Simulation summary

According to PBEsol, Ba2Hf2P3Cl3 (space group P-6m2) (ε_biax = -1.5% in the (0001) plane) has an average volume per atom of 23 Å³/atom.
According to vdW-DF-cx, ZrPtSi2 (space group Pmn21) (+1.2% biaxial strain in the (010) plane) has a density of electronic states g(E) within roughly 0.2 eV on either side of the Fermi level of 0.300 states/eV per atom.
According to PET-OMat-S (machine-learned potential), cubic Laves phase SrAl2 has a formation energy per atom of -0.3 eV/atom.
At the PBEsol level, Pb3HgSe4 (space group R-3m) (remark: doubtful: the gap is so narrow that the bands may be inverted) shows an average electron effective mass of 0.18 m₀.
According to WC, Hf3Al3C5 (space group P63/mmc) (P = 5 GPa) has a density of electronic states g(E) within roughly 0.4 eV on either side of the Fermi level of 0.081 states/eV per atom.
According to PET-OMat-S (machine-learned potential), MnP4 (space group I4/mmm) (starting from the Immm structure) (remark: not the ground state) has an average volume per atom of 15 Å³/atom. In the lab, MnP4 (P-1) shows a volume of 14.61 Å³/atom (diffraction).
According to GW (G0W0 from PBE), GaAlN2 (space group P3m1) (ε_biax = +0.8% in the (0001) plane) has a calculated minimum vertical band gap of 4.107 eV.
At the PBE level, Ga2Al2SbAs3 (space group Cm) (ε_biax = +0.75% in the (010) plane) shows a maximum first-shell bond length around gallium of 2.656 Å and an ε⊥ (normal to the (010) plane) of -0.393 %.
According to PBEsol, Mg2Zn3O5 (space group I-4m2) (uniaxial strain ∥ [001]: +0.75%) has an a-axis lattice constant of 3.227 Å, a lattice constant c of 22.82 Å, a D_calc of 4.540 g/cc, a mean nearest-neighbour distance of 1.973 Å, a shortest center-to-vertex distance in the Zn coordination polyhedron of 1.976 Å and a maximum first-shell bond length around zinc of 1.980 Å.
According to HSE06, MgZrTiO5 (space group Amm2) has a calculated minimum vertical band gap of 4.873 eV.
According to vdW-DF-C09, Hf2SSe2Te (space group Cm) (remark: doubtful) has a density of electronic states g(E) within roughly 0.2 eV on either side of the Fermi level of 0.085 states/eV per atom.
At the r²SCAN level, natrite (Na2CO3) (ε_biax = +0.75% in the (001) plane) shows a calculated E_gap of 4.8 eV.
At the r²SCAN level, Cd3MnTe4 (space group Pmm2) (+4.5% biaxial strain parallel to (001), zero out-of-plane strain) shows an average electron effective mass of 0.12 m₀.
At the PBE level, Ti4S3Se5 (space group P3m1) shows a density of electronic states g(E) within roughly 0.4 eV on either side of the Fermi level of 0.294 states/eV per atom.
At the PBE+D3(BJ) level, W4SSe7 (space group P3m1) (uniaxial strain ∥ [11-20]: -1%) shows an a-axis lattice constant of 3.260 Å, a lattice constant c of 25.46 Å, a D_calc of 9.412 g/cc, a mean nearest-neighbour distance of 2.510 Å, a shortest center-to-vertex distance in the Se coordination polyhedron of 2.528 Å and a maximum first-shell bond length around selenium of 2.543 Å.
According to r²SCAN, Cu4In3GaO8 (space group P2/m) has an average electron effective mass of 0.48 m₀.
According to PBEsol, an atomically thin sheet of NbWSe3S (+3.2% in-plane biaxial strain) has a mean nearest-neighbour distance of 2.499 Å, a thickness t measured between outermost atomic centres of 3.337 Å, a shortest center-to-vertex distance in the S coordination polyhedron of 2.423 Å and a maximum first-shell bond length around sulfur of 2.474 Å.
At the HSE06@PBE level, calcite-type AlBO3 (space group R-3c) shows a calculated minimum vertical band gap of 8.112 eV.
At the PBEsol level, WIr3O8 (space group R-3) shows a formation energy per atom of -1.1 eV/atom.
According to PBEsol, Ga4PAs3 (space group P-4m2) has a lowest q = 0 optical phonon frequency ν_opt (minus sign if imaginary) of 67.89 cm⁻¹.
At the CHGNet 0.3.0 (machine-learned potential) level, LaScHf2O7 (space group C2) (+1.6% uniaxial strain along [010], other dimensions held) shows a strain energy of 1.361 meV per atom and a uniaxial normal stress (compression negative) of 1.689 GPa.
At the HSEsol level, HfZrGe2O8 (space group P-4m2) (lattice fixed to that of HfZrTi2O8) shows a calculated E_gap of 4.5 eV.
At the non-SCC DFTB (tight binding) level, low quartz (SiO2) (-1.5% biaxial strain parallel to (0001), zero out-of-plane strain) shows a strain energy of 1.358 meV per atom and a half-trace of the in-plane stress tensor (compression negative) of -1.222 GPa.
According to optB88-vdW, La2FeAlO6 (space group C2/m) has a largest local magnetic moment (spin contribution) of 3.951 μ_B.
According to PBEsol, θ-Al2Cu (ε_biax = +2% in the (001) plane) has an a-axis lattice constant of 6.125 Å, a lattice constant c of 4.780 Å, a D_calc of 4.353 g/cc, a mean nearest-neighbour distance of 2.529 Å, a shortest center-to-vertex distance in the Al coordination polyhedron of 2.598 Å and a maximum first-shell bond length around aluminum of 3.263 Å. Experimentally, unstrained Al2Cu (θ, I4/mcm) has a density of 4.36 g/cm³. Experimentally, unstrained Al2Cu (Al2Cu type (tI12), I4/mcm) has a = 6.063, c = 4.872 Å.
According to PBE, CdS (space group P63mc) (remark: doubtful) has an εs of 10. In experiments on CdS (wurtzite, zincblende), the static permittivity is 8.9 (300 K).
According to PBE+D3(BJ), Rb2Cs2PCl (space group R-3m) has a C44 of 4.98 GPa, a Poisson's ratio (Voigt–Reuss–Hill average) of 0.291, a polycrystalline P-wave velocity of 2.319 km/s, an isotropic aggregate VS of 1.260 km/s and a Debye temperature derived from elastic moduli of 117.3 K.
At the LDA level, KTi2CP (space group P4mm) shows a calculated E_gap of 0.0 eV.
At the PBE0 level, GeSi7 (space group Amm2) (ε_biax = +1% in the (100) plane) shows a calculated E_gap of 1.7 eV.
At the optB88-vdW level, WMoSi4 (space group Cmme) (+2% biaxial strain in the (010) plane, other dimensions held) shows a density of electronic states g(E) within roughly 0.4 eV on either side of the Fermi level of 0.137 states/eV per atom, a strain energy of 15.95 meV per atom and a half-trace of the in-plane stress tensor (compression negative) of 8.866 GPa.
According to EAM (force field), β-Ti3Au (ε_biax = +1.6% in the (001) plane) (remark: without LO-TO splitting) has a top zone-centre optical mode of 383 cm⁻¹.
At the PBE level, ZrMoC2 (space group R-3m) (uniaxial strain ∥ [0001]: -2.4%) shows an a-axis lattice constant of 3.208 Å, a lattice constant c of 15.29 Å, a D_calc of 7.718 g/cc, a mean nearest-neighbour distance of 2.227 Å, a shortest center-to-vertex distance in the Zr coordination polyhedron of 2.293 Å and a maximum first-shell bond length around zirconium of 2.293 Å.